formula	symmetry	case	method	remark	computed energy gap [eV]	experimental value
HoNiGe2	Cmcm	-	hybrid DFT (HSE06)	-	0.00	-
Na2MoCl5F	Cm	-	DFT (PBEsol)	-	0.00	-
VRh2Ga	P4/mmm	-	DFT (LDA)	-	0.00	-
Mg2TiSiN4	Pmn2_1	-	DFT (LDA)	-	2.64	-
hexagonal perovskite RbCoCl3(11-20) slab	-	slab thickness = 6.9 Å	hybrid DFT (HSE06)	doubtful: the cell's symmetry or starting geometry may have kept it from a lower structure	4.34	-
BaNi2Si	-	(100) film, about 10 Å thick, with Sr for the outermost Ba	hybrid DFT (HSE06)	-	0.00	-
Y6Ru5Ag(001) slab	Immm	slab thickness = 7.2 Å	hybrid DFT (HSE06)	-	0.00	-
Ru4RhNi3	Imm2	-	hybrid DFT (HSE06)	-	0.00	-
BaMg2Ge2	-	(100) film, about 9 Å thick	HSE12	-	0.00	-
La2AgGa2	P4/mbm	-	hybrid DFT (HSE06)	-	0.00	-
Rh2Cu5(001) slab	C2/c	slab thickness = 10.0 Å	DFT (r2SCAN)	-	0.00	-
NaO2Cl(100) slab	C2/c	slab thickness = 8.7 Å	hybrid DFT (HSE06)	-	4.64	-
NaTiAlTaO6	R3	-	PBEsol0	-	2.91	-
Sr4SnP	P4/mmm	-	hybrid DFT (HSE06)	-	0.00	-
Pb3SSe2	P-3m1	-	DFT (r2SCAN)	-	0.68	-
NiNbO4	I4_1md	-	hybrid DFT (HSE06)	-	2.15	-
BaCaZnIn(110) slab	F-43m	slab thickness = 11.1 Å	hybrid DFT (HSE06)	-	0.00	-
MgNiH3	Pm-3m	-	hybrid DFT (HSE06)	-	0.00	-
MgYSn2(100) slab	I4/mmm	slab thickness = 4.5 Å	DFT (LDA)	-	0.00	-
HfO2	Pmn2_1	-	HSE12s	-	5.71	HfO2 (phase not stated): band gap 5.8 eV (approximate value)
Sr6Sb3O2(101) slab	I4/mmm	slab thickness = 9.7 Å	HISS	-	0.00	-
LaIrZn	-	(11-20) film, about 11 Å thick, with Ru for the outermost Ir	DFT (PBEsol)	-	0.00	-
ordered Ta3W0.5Mo0.5(100) slab	I4/mmm	slab thickness = 9.1 Å	hybrid DFT (HSE06)	-	0.00	-
LaIrSn	P-62m	(10-10) surface, 19.3 Å film	DFT (r2SCAN)	-	0.00	-
anticotunnite Mg2Si(010) slab	-	slab thickness = 6.3 Å	vdW-DF2	-	0.00	bulk Mg2Si (cubic, Fm-3m): band gap 0.77 eV
Cr2TeO6	-	thin film exposing the (001) face, slab thickness of about 9 Å	hybrid DFT (HSE06)	-	2.72	-
Sc2Rh4ZnAgB	I4mm	-	hybrid DFT (HSE06)	-	0.00	-
Ga2AlInSe6	Cm	-	r²SCAN+rVV10	-	1.85	-
AsP	P2/m	2D slab, 1L	optB88-vdW	-	1.89	bulk P0.5As0.5 (alloy, Cmce): band gap 0.26 eV (absorption edge from polarised infrared reflection)
Cd2OSe(100) slab	Cmc2_1	slab thickness = 7.5 Å	DFT (LDA)	-	1.22	-
Co2AlSi	P4/mmm	(110) surface, 15.2 Å film	DFT (r2SCAN)	-	0.00	-
YNi4Sn6(100) slab	I-42m	slab thickness = 10.1 Å	hybrid DFT (HSE06)	-	0.00	-